Simulation summary

## alpha-beryllium bromide, Se at the Br position, 5% Se-doped
r2SCAN+rVV10 results
total magnetization of the cell: 1 μ_B
maximum local spin moment: 0.517 μ_B

## BaMgAuZn(112̄0) surface (No. 160), 9.4 Å slab
DFT-r2SCAN results
γ_surf: 0.69 J/m²

## PdAuCu2Sn2 (Imma)
DFT-PBEsol results
ΔH_mix relative to PdCuSn (P4/nmm) and AuCuSn (P4/nmm): 3.782 meV atom⁻¹

## InGa₃PAs₃ (No. 160)
DFT-PBEsol results
calculated HOMO-LUMO gap: 0.016 eV

## chalcopyrite ZnGeSb₂, neutral Sb monovacancy, 32-atom supercell
vdW-DF3-opt1 results
calculated HOMO-LUMO gap: 0.000 eV

## K₂MgGeS₄(100) surface (No. 5), 10.6 Å slab
rMS-RPBEl results
IP: 5.60 eV

## Pt₇Ag₄(001) surface (No. 12), 20.1 Å slab
EAM (force field) results
γ_surf: 2.47 J/m²

## Cd3SSe2 (Cc)
DFT-HSE06 results
average volume per atom: 27.8 Å³/atom

## BaSr₂Cu(112̄0) surface (No. 166), 4.3 Å slab
DFT-PBEsol results
workfunction: 2.57 eV

## La₂ScInO₆(010) surface (No. 14), 8.5 Å slab
DFT-PBEsol results
calculated E_g^dir: 2.693 eV

## Ga8Se3S5 (P1), neutral Ga vacancy (site 1 of 8), 32-atom cell, from the pure elements
PBEsol+D3 results
remark: doubtful: it includes the strain energy of another functional's geometry
formation energy: 3.56 eV

## Au3Ag3Ga (P63/m), Ge substituting for Ga, 1 in 4
BEEF-vdW results
D(E) averaged from about 0.4 eV below to about 0.4 eV above E_F: 0.297 states/eV per atom

## FeCoPt₄Ni₂(100) surface (No. 139), 3.8 Å slab
DFT-PBEsol results
net magnetic moment μ: 1.06 μB/atom

## magnesium telluride (No. 216)
DFT-r2SCAN results
average volume per atom: 33.7 Å³/atom
experimental value: MgTe (P63mc): volume = 33.00 Å³/atom (diffraction)

## Cu2HgSnTe4 (I-42m), P substituting for Te, 1 in 16
DFT-HSE06 results
calculated maximum bandgap in the neighbourhood of the Fermi energy: 0.412 eV
calculated HOMO-LUMO gap: 0.000 eV

## Ru₂CuO₆(100) surface (No. 136), 9.0 Å slab
DFT-PBEsol results
workfunction: 6.25 eV

## Ti₂MnS₆ (No. 12)
r2SCAN+rVV10 results
avg. distance from S to its 3 NNs: 2.394 Å

## YLuSc₂Ta₄O₁₆ (No. 5)
DFT-HSE06 results
calculated electronic band gap: 5.45 eV

## alpha-cadmium diphosphide, Tl at the Cd position, site fraction 1/8
DFT-r2SCAN results
cell length a: 10.04 Å
b lattice parameter: 5.475 Å
c: 5.211 Å
average distance from the dopant site to its 4 nearest neighbors: 2.751 Å
relative change in mean atomic volume: 2.038 %

## TiRuRhZn(110) surface (No. 99), 4.3 Å slab
DFT-PBEsol results
remark: doubtful
D(E) averaged from about 0.2 eV below to about 0.2 eV above E_F: 1.297 states/eV per atom

## LuTeH (No. 187)
DFT-HSE06 results
calculated electronic band gap: 2.10 eV

## HfNbAg(100) surface (No. 129), 6.8 Å slab
DFT-r2SCAN results
γ_surf: 2.11 J/m²

## PtNi₂Te₃Se₃ (No. 146)
SOGGA11 results
remark: doubtful: it includes the strain energy of another functional's geometry
ΔE_f: -0.28 eV per atom

## CePdCd (P-62m)
DFT-r2SCAN results
net magnetic moment μ: 0.30 μB/atom

## TaVSi(001) surface (No. 62), 7.8 Å slab
r2SCAN+SOC results
remark: doubtful: it includes the strain energy of another functional's geometry
γ_surf: 3.01 J/m²

## Cd₅HgTe₆ (No. 1), Mn at the Cd position (site 4 of 5), site fraction 1/10
DFT-r2SCAN results
cell length a: 4.628 Å
b lattice parameter: 8.012 Å
c: 12.23 Å
average distance from the dopant site to its 4 nearest neighbors: 2.754 Å
relative change in mean atomic volume: -0.865 %

## TaSnSe4 (C2/m), sheet, 3 layers
r2SCAN+D3(BJ) results
remark: doubtful
workfunction: 5.37 eV

## CoAu2CuSn4 (P2/m), Cd substituting for Cu, 1 in 4
DFT-r2SCAN results
D(E) averaged from about 0.4 eV below to about 0.4 eV above E_F: 0.470 states/eV per atom

## AuAg₃In (No. 160)
DFT-PBEsol results
average volume per atom: 17.9 Å³/atom

## Sr₂Pd₆Ge₃ (No. 157)
OFR2 results
D(E) averaged from about 0.4 eV below to about 0.4 eV above E_F: 0.495 states/eV per atom

## ZnGeSbP (I212121)
DFT-PBEsol results
bulk modulus B_0: 64 GPa

## Sr₃CaZn₂ (No. 123)
PET-OMat-S (machine-learned potential) results
VRH shear modulus G: 12.73 GPa
modulus of elasticity (Hill average): 31.03 GPa
elastic stiffness coefficient c11: 39.49 GPa
elastic stiffness coefficient c12: 8.19 GPa
elastic stiffness coefficient c13: 11.11 GPa
elastic stiffness coefficient c33: 27.13 GPa